We ran AM05 on rock salt gadolinium arsenide and found that its mean atomic volume is 24.5 Å^3/atom. In the lab, GdAs (Fm-3m) shows a volume of 25.08 Å³/atom (diffraction).